Computed values

crystal & symmetry & method & remark & mean atomic volume [Å³ per atom] & experimental value \\
\hline
orthorhombic ordered Sn$_{0.5}$Si$_{0.5}$O$_2$ & Pnc2 & rigid-ion Morse (force field) & doubtful: it relaxed to a cell whose proportions differ from the given one's by over 8% & 10.5 & - \\
hcp palladium & P6$_3$/mmc & optB86b-vdW & - & 15.0 & Pd (Fm-3m): volume 14.71 Å³/atom (diffraction) \\
monoclinic Al$_2$GeSiO$_7$ & Cm & PBE & - & 10.8 & - \\
orthorhombic Al$_2$InN$_3$ & Cmc2$_1$ & MACE-MPA-0 (machine-learned potential) & - & 12.1 & - \\
antiperovskite Sr$_3$PbO & - & MS2 & - & 27.8 & volume 27.32 Å³/atom (diffraction) \\
monoclinic Se$_2$S & C2 & LDA & - & 22.1 & - \\
cubic PdZnAl & F$\bar{4}$3m & MACE-MPA-0 (machine-learned potential) & - & 17.5 & - \\
orthorhombic CdZnGeO$_4$ & Imma & PBEsol & - & 11.6 & - \\
Au2In2SnSb & Amm2 & MACE-MPA-0 (machine-learned potential) & - & 25.8 & - \\
LiTaO3 & R-3c & SevenNet-l3i5 (machine-learned potential) & - & 11.0 & LiTaO3 (R3c): volume 10.57 Å³/atom (293 K, diffraction) \\
K4AgAuSb2 & C2/m & PET-OMat-S+D3(BJ) (machine-learned potential) & - & 32.5 & - \\
InGaAsSb & P3m1 & PET-OMat-S (machine-learned potential) & - & 29.9 & - \\
Ga2InP2As & Imm2 & PET-OMAD-S (machine-learned potential) & - & 22.6 & - \\
monoclinic ScIn$_3$O$_6$ & Pc & MACE-MPA-0 (machine-learned potential) & - & 12.5 & - \\
PbSnO3 & Cmcm & PET-OMat-S (machine-learned potential) & - & 14.7 & PbSnO3 (Fd-3m): volume 15.39 Å³/atom (diffraction) \\
SiGe & Pm & PET-OMAD-S (machine-learned potential) & - & 21.2 & - \\
gallium(III) arsenide & - & AM05 & - & 23.3 & volume 22.59 Å³/atom (diffraction) \\
cubic Si$_4$Ge$_3$C & P$\bar{4}$3m & PBEsol & - & 18.1 & - \\
BaRh2AsP & I4mm & PBEsol & - & 20.1 & - \\
monoclinic ordered Sn$_{0.2}$Ge$_{0.8}$ & C2/m & MACE-MPA-0 (machine-learned potential) & - & 25.5 & - \\
triclinic Cd$_4$Zn$_2$Te$_5$S & P1 & PET-MAD-S 1.6+D3(BJ) (machine-learned potential) & - & 30.4 & - \\
gallium antimonide & - & LDA & - & 27.6 & - \\
tetragonal CsRbSnI$_2$Br$_4$ & I$\bar{4}$m2 & PBEsol & - & 37.2 & - \\
trigonal yttrium monobromide & P$\bar{3}$m1 & rVV10 & - & 30.7 & - \\